First-principles data

SrCaV$_{2}$O$_{6}$ in Cmcm / PBE+U / formation energy per atom -2.91 eV per atom
ZrTaSi4 in F222 / PBE / electronic density of states near the Fermi level (within about 0.2 eV) 0.218 states/eV per atom
AuCuSn in I4/mmm / PBE+D3(BJ) (remark: doubtful: it includes the strain energy of another functional's geometry) / formation energy per atom -0.05 eV per atom
TiNbRu$_{4}$Al$_{2}$ in R$\bar{3}$m / PBE / unit-cell parameter a 4.342 Å / cell parameter along the c axis 21.25 Å / density 8.603 g/cm^3 / average nearest-neighbor distance 2.637 Å
Fe2MnPt3Ni2 in Cmmm / LDA (VWN) / electronic density of states near the Fermi level (within about 0.2 eV) 1.042 states/eV per atom / electron spin polarization in an energy window around E$_{F}$ -17.92 % / maximum local spin moment 2.986 μB
Sr$_{2}$CaGa$_{3}$Ge$_{3}$H$_{3}$ in R3 / HSE03 / theoretical smallest valence-to-conduction band gap at the same k-point 1.327 eV
CsCl-type TiRu, +3% uniaxial strain along [001], other dimensions held / PBEsol (remark: without LO-TO splitting) / highest Γ-point phonon frequency 214 1/cm
ZrIr3B2 in P6/mmm, on the lattice of ZrCo3B2 / PBE / electronic density of states near the Fermi level (within about 0.2 eV) 0.345 states/eV per atom
GaAlNP in P3m1, -2% biaxial strain in the (0001) plane / LDA / lowest optical-branch frequency at the BZ center (negative for an imaginary mode) 117.3 1/cm
Sn$_{4}$SSe$_{7}$ in C2, on the lattice of Ge4SSe7 / TPSS / theoretical E$_{gap}$ 1.34 eV
MgZnO$_{2}$ in P3m1 / GW (G0W0@PBE) / theoretical E$_{gap}$ 3.41 eV; vs expt.: Mg0.5Zn0.5O (alloy): band gap 4.5 eV (film, metastable solid solution)
La$_{2}$AuSn$_{3}$Si$_{3}$ in Amm2, at 1 GPa / PBEsol / volume 23.2 A^3/atom
InAlO$_{3}$ in R3c / r2SCAN / theoretical smallest valence-to-conduction band gap at the same k-point 3.103 eV
CsLi3S2 in P-3m1, -2% biaxial strain in the (0001) plane / r2SCAN (remark: doubtful) / cell parameter along the c axis 6.598 Å
Ga$_{2}$AlNAs$_{2}$ in Cm / PET-OMat-S (machine-learned potential) (remark: without LO-TO splitting) / highest Γ-point phonon frequency 646 1/cm
InAlPSb in P$\bar{4}$m2 / SevenNet-l3i5 (machine-learned potential) / volume 28.2 A^3/atom
AuPb$_{2}$Ga$_{2}$ in Aea2 / RPBE (remark: doubtful: it includes the strain energy of another functional's geometry) / formation energy per atom -0.05 eV per atom
Ti$_{6}$Co$_{8}$Ni$_{8}$Si$_{7}$ in Fm$\bar{3}$m / PBE / formation energy per atom -0.66 eV per atom
PtAl$_{7}$ in R$\bar{3}$m / PET-OMat-S (machine-learned potential) / formation energy per atom -0.19 eV per atom
Cs$_{2}$SnGeI$_{6}$ in P4/m / HSE06 / theoretical smallest valence-to-conduction band gap at the same k-point 1.004 eV; vs expt.: Cs2SnGeI6 (alloy, R3m): band gap 1.5 eV (film, optical absorption)
SrSc$_{2}$NbO$_{6}$ in R32, on the lattice of SrSc2TiO6 / revPBE / theoretical E$_{gap}$ 0.00 eV
Zr$_{2}$Ta$_{3}$N$_{5}$ in R$\bar{3}$m, at 20 GPa / r2SCAN+SOC / theoretical E$_{gap}$ 0.00 eV
C$_{2}$GeSi$_{5}$ in Cm / GFN1-xTB (tight binding) / lowest optical-branch frequency at the BZ center (negative for an imaginary mode) 146.6 1/cm
CdZnS2 in P3m1, +0.5% biaxial strain in the (0001) plane / PBEsol / harmonic average of the effective mass of holes over crystal directions 0.401 m₀ / strain energy per atom 0.281 meV per atom / avg. in-plane stress (+ = tension) 0.567 GPa
VCo$_{2}$Sn in Fm$\bar{3}$m / PBE / formation energy per atom -0.08 eV per atom
Ni2GeSi in P21/m, +1.2% uniaxial strain along [100] / PBEsol / electronic density of states near the Fermi level (within about 0.2 eV) 0.294 states/eV per atom / σ (uniaxial, tension positive) 2.235 GPa
MnSb4 in C2/m / PBEsol / magnetization M 0.42 μB per atom
Pb$_{2}$ZrSnO$_{6}$ in P4/mmm / PBE (remark: doubtful: it includes the strain energy of another functional's geometry) / formation energy per atom -1.94 eV per atom
chalcopyrite MgSiN$_{2}$ / PBE (remark: without LO-TO splitting) / highest Γ-point phonon frequency 850 1/cm; vs expt.: MgSiN2 (wurtzite-derived orthorhombic, Pna21): highest zone-centre phonon 1026 cm⁻¹ (powder, Raman)
cubic ReO$_{3}$ in Pm$\bar{3}$m, at 15 GPa / PBEsol (remark: doubtful) / electronic density of states near the Fermi level (within about 0.2 eV) 0.207 states/eV per atom
YCo$_{6}$Ge$_{6}$ in P6/mmm / PET-OMat-S (machine-learned potential) / formation energy per atom -0.34 eV per atom
Cs2TiCl3Br3 in R3m, at 4.5 GPa / PBE / theoretical E$_{gap}$ 1.41 eV